Computed values

crystal  space group  system  method  remark  result  observed
orthorhombic ScMnNi₂P₂(010) slab  No. 26  6.9 Å film  GGA-PBE  -  net magnetic moment μ 0.47 μB/atom  -
beta-NaFeO2-type MgSiN₂(100) slab  -  13.2 Å film  HSE06@PBE  -  valence band maximum below the vacuum level 5.72 eV  -
CdHgSSe  R3m  (11-20) surface, 4.2 Å film  HSEsol  -  theoretical band gap E_g 2.39 eV  -
Al2MnCu  P4/mmm  (110) surface, 4.0 Å film  r²SCAN  doubtful: it includes the strain energy of another functional's geometry  E_surf 1.45 J m-2  -
tetragonal FeO  No. 131  -  GGA-PBE  not the ground state  length of lattice vector a 2.794 Å; lattice parameter c 5.205 Å; density 5.874 g/cm3; mean NN distance 1.909 Å; average distance from Fe to its 4 nearest neighbors 1.909 Å  FeO (wüstite, NaCl type, Fm-3m): density 5.7 g/cm³ (iron-deficient Fe1-xO)
Mn2NiO3  P-3m1  neutral O interstitial, 48-atom cell  GGA-PBE  doubtful  largest atomic spin magnetic moment 3.891 μ_B  -
monoclinic Mg₅Zn₂O₇  No. 12  Cu_Mg (site 1 of 3), 10% Cu  GGA-PBE  -  length of lattice vector a 10.04 Å; unit cell dimension b 3.039 Å; lattice parameter c 9.030 Å; average nearest-neighbor distance at the 6-coordinate dopant site 2.166 Å; change in cell volume per atom 0.348 %  -
CuPt-ordered In₀.₅Al₀.₅P(112̄0) slab  No. 160  8.1 Å film  GGA-PBE  -  E_surf 0.66 J m-2  -
HfGeO4  Cmmm  -  r²SCAN  -  theoretical widest DOS gap near the Fermi level E_F 2.070 eV; theoretical energy gap between occupied and unoccupied states 2.070 eV  -
triclinic CuC₂N₂S₂  No. 2  neutral Vac_Cu, 28-atom cell  r2SCAN+D3(BJ)  -  N(E) within ~0.4 eV of E_F 0.298 states/eV per atom  -
trigonal ordered GaTe₀.₅Se₀.₅  No. 164  -  HSE  -  theoretical widest DOS gap near the Fermi level E_F 1.153 eV; theoretical energy gap between occupied and unoccupied states 1.153 eV  GaTe0.5Se0.5 (alloy, monoclinic, C2/m): band gap 1.8 eV (nanostructure, photoluminescence)
GaInO3  R-3  (0001) surface, 9.4 Å film  GGA-PBE  -  valence band maximum below the vacuum level 6.49 eV  -
orthorhombic ordered Zr₀.₅Ti₀.₅Si(100) slab  No. 31  5.6 Å film  GGA-PBEsol  -  N(E) within ~0.2 eV of E_F 0.524 states/eV per atom  -
monoclinic NiFe(100) slab  No. 12  12.4 Å film  r²SCAN  doubtful: it includes the strain energy of another functional's geometry  E_surf 2.09 J m-2  -
rhombohedral LaAgO₂  No. 166  -  HSE06@PBE  -  theoretical minimum direct band gap 4.442 eV  -
ScSb  -  (001) film, about 12 Å thick, with Lu for the outermost Sc  GGA-PBE  -  N(E) within ~0.2 eV of E_F 0.187 states/eV per atom  -